Calculated properties

With HSE06, we obtain for an Al_{Ir} center in Ca4IrO6 (R-3c) (1 in 4) (remark: doubtful: the run may have ended in a false, metastable or unconverged electronic or spin state) a calculated max. energy gap near E_F of 1.900 eV, a calculated E_gap (HOMO-LUMO) of 0.287 eV and a largest local spin magnetic moment μ_spin of 0.940 μ_B.
With HSE06, we obtain for a neutral F vacancy in RbNaPtF6 (P312) (27-atom cell) a calculated max. energy gap near E_F of 3.294 eV, a calculated E_gap (HOMO-LUMO) of 3.294 eV, a total spin moment m_s of the cell of 1 μ_B and a largest local spin magnetic moment μ_spin of 0.658 μ_B.
With HSE06, we obtain for Se substituting for O in BeO (P42/mnm) (1 in 16) a calculated max. energy gap near E_F of 6.611 eV and a calculated E_gap (HOMO-LUMO) of 6.611 eV. In the lab, undoped BeO (wurtzite, P63mc) shows a band gap of 10.6 eV.
Calculations on Si substituting for B (site 1 of 2) in BS2 (P21/c) (1 in 16) with HSE06+D3(BJ) yield a calculated max. energy gap near E_F of 1.726 eV, a calculated E_gap (HOMO-LUMO) of 0.948 eV, a total spin moment m_s of the cell of 1 μ_B and a largest local spin magnetic moment μ_spin of 0.142 μ_B.
With RS-DDH, we obtain for Sb substituting for Bi in Bi2Si3O9 (P63/m) (1 in 4) a calculated max. energy gap near E_F of 6.360 eV and a calculated E_gap (HOMO-LUMO) of 6.360 eV.
Calculations on a neutral O_{i} center in MnO6SrTe (P312) (27-atom cell) with GW (G0W0 from r2SCAN) yield a calculated max. energy gap near E_F of 3.518 eV and a calculated E_gap (HOMO-LUMO) of 3.518 eV.
Calculations on a Ga_{Tl} center in AuBr4Tl (C2/m) (12.5% Ga) with MN12-SX yield a calculated max. energy gap near E_F of 1.777 eV and a calculated E_gap (HOMO-LUMO) of 1.777 eV.
With M06-SX, we obtain for a Sb_{Se} center (site 2 of 3) in Cd5Se3Te4Zn2 (R3m) (1 in 9) a calculated max. energy gap near E_F of 1.061 eV and a calculated E_gap (HOMO-LUMO) of 0.000 eV.
Calculations on AlAs6B3Ga2 (Cm) with HSE06 yield a calculated max. energy gap near E_F of 1.084 eV and a calculated E_gap (HOMO-LUMO) of 1.084 eV.
Calculations on Ga5Al2N7 (R3m) with PBEsol yield a calculated max. energy gap near E_F of 2.161 eV and a calculated E_gap (HOMO-LUMO) of 2.161 eV.
With HSE12, we obtain for Cl6Li2Te (P-31m) a calculated max. energy gap near E_F of 3.703 eV and a calculated E_gap (HOMO-LUMO) of 3.703 eV.
Calculations on a neutral Se vacancy in Sn3As2Se6 (P-3) (33-atom cell) with HSE06 yield a calculated max. energy gap near E_F of 1.250 eV and a calculated E_gap (HOMO-LUMO) of 1.250 eV.